Compound; Space group; System; Method; Remark; Result; experimental value
ordered Sn0.25Ge0.75O; P1; (001) biaxial strain, ε = +2.25%; r2SCAN+rVV10; -; volume 16.9 Å³/atom; -
SnIn4Se7; P-3m1; -; r2SCAN+rVV10; -; formation energy from the elements -0.62 eV per atom; -
HfSn4Se9Te; P3m1; lattice parameters set to HfPt4Se9Te values; r2SCAN+rVV10; -; lowest zone-centre optic mode frequency (negative when imaginary) 22.95 1/cm; -
1T-NbTe2; -; +2.25% strain applied along the [11-20] axis; rVV10; -; volume 28.2 Å³/atom; unstrained NbTe2 (C2/m): volume = 26.20 Å³/atom (diffraction)
Hf4GaPC2; P-6m2; -; PET-MAD-S 1.6 (machine-learned potential); -; lowest zone-centre optic mode frequency (negative when imaginary) 69.86 1/cm; -
SiO2; I-42d; +2% strain applied along the [110] axis; hybrid DFT (HSE06); -; computed energy gap 7.50 eV; unstrained SiO2 (quartz, P3121): band gap = 9.0 eV (approximate)
SrNi2In2; I4/mmm; -; hybrid DFT (HSE06); -; bulk modulus B_0 69 GPa; -
γ′-Ni3Al; Pm-3m; (110) biaxial strain, ε = +2.4%; HISS; -; computed energy gap 0.00 eV; unstrained Ni3Al (Cu3Au type, Pm-3m): band gap = 0 eV (a metal, no gap)
AlGe; Cm; -; PET-MAD-S 1.6 (machine-learned potential); -; volume 20.7 Å³/atom; -
AsSeCl; P3m1; at 1 gigapascals; HSE06+D3; without LO-TO splitting; highest optical phonon frequency at Γ 293 1/cm; -
CrB-type YGe; -; (001) biaxial strain, ε = -0.8%; PET-OMAD-S (machine-learned potential); without LO-TO splitting; highest optical phonon frequency at Γ 210 1/cm; -
PdAuSn; I4mm; -; hybrid DFT (HSE06); -; bulk modulus B_0 122 GPa; -
Fe2O3; R-3c; -; DFT-LDA; -; "density of electronic states g(E) within roughly 0.4 eV on either side of the Fermi level 0.887 states/eV per atom; spin polarization P close to the Fermi level -74.82 %; largest atomic spin magnetic moment 0.937 Bohr magnetons"; ordered moment = 4.9 μB (hematite, for Fe, bulk)
KCP; Cc; -; DFT (PBEsol); -; conduction-band effective mass 1.45 m₀; -
TlAlS2; I-4m2; -; DSH; -; computed energy gap 2.50 eV; -
N; Immm; -; PBE0; -; computed lowest direct band-gap energy E_dir 10.37 eV; N2 (Pa-3): optical gap = 8.5 eV (film, 6 K, VUV absorption)